r²SCAN gives Rb₂MgGeTe₄ (space group I4̄2m) (under biaxial strain of +1.6% in the (100) plane, other dimensions fixed) a mean NN distance of 2.915 Å, a shortest center-to-vertex distance in the Mg coordination polyhedron of 2.858 Å and a maximum first-shell Mg–neighbour separation r_max of 2.858 Å.
LDA predicts that Ge₅SSe₃Te (space group R3m) (remark: doubtful: it includes the strain energy of another functional's geometry) has an E_form of -0.18 eV atom⁻¹.
PBEsol predicts that Ru₂PdSi₂ (space group P4/mbm) has an E_form of -0.55 eV atom⁻¹.
mBEEF predicts that ZrTiB₄ (space group P6/mmm) has a volume of 9.3 Å³/atom.
HSE06 gives TiRh₂Sn (space group I4/mmm) (remark: doubtful: it includes the strain energy of another functional's geometry) an E_form of -0.98 eV atom⁻¹.
r²SCAN predicts that Zn₄SSe₃ (space group P3m1) (under biaxial strain of -0.5% in the (0001) plane) (remark: without LO-TO splitting) has a highest Γ-point phonon frequency of 317 1/cm.
r²SCAN gives GaAl₃N₄ (space group Cm) (remark: without LO-TO splitting) a highest Γ-point phonon frequency of 736 1/cm.
r²SCAN+D3(BJ) gives SrCa3S4 (space group P4/mmm) (-0.75% uniaxial strain along [110]) a min. optical phonon freq. at Γ (imag. as negative) of 75.29 1/cm, an ε∞ (isotropic average) of 4.550 and a mean long-wavelength refractive index of 2.133.
r²SCAN predicts that CdZnTe₂ (space group P3m1) has an E_form of -0.54 eV atom⁻¹.
SevenNet-0 (machine-learned potential) gives tetragonal scheelite BiVO₄ a volume of 13.2 Å³/atom. In experiments on BiVO4 (Pbcn), the volume is 13.51 Å³/atom (diffraction).
LDA gives TaZn3 (space group P-6m2) (on the lattice of TaAu3) an electronic DOS in a window of about ±0.2 eV centered on the Fermi energy of 0.572 states/eV per atom and a Fermi velocity averaged over the Fermi surface of 5.020 10⁵ m/s.
LDA gives Mg5S4Te (space group I-4m2) (+2.25% biaxial strain in the (001) plane, other dimensions held) an energy relative to the unstrained structure of 8.802 meV/atom and a ⟨σ∥⟩ (tension positive) of 2.468 GPa.
r²SCAN gives MgLaCuAu (space group R3m) a bulk resistivity × MFP, basal plane of 9.892 10⁻¹⁶ Ω m² and a ρλ figure of merit for c-axis transport of 21.20 10⁻¹⁶ Ω m².
r²SCAN predicts that BaGeF₄ (space group Amm2) has a min. optical phonon freq. at Γ (imag. as negative) of 59.40 1/cm, an ε∞ (isotropic average) of 2.509 and a mean long-wavelength refractive index of 1.584.
PBEsol predicts that Cs₂SnClBr₅ (space group I4mm) has an effective mass of electrons of 0.37 m0.
r²SCAN gives BaGeS₂ (space group Pm) a volume of 26.5 Å³/atom.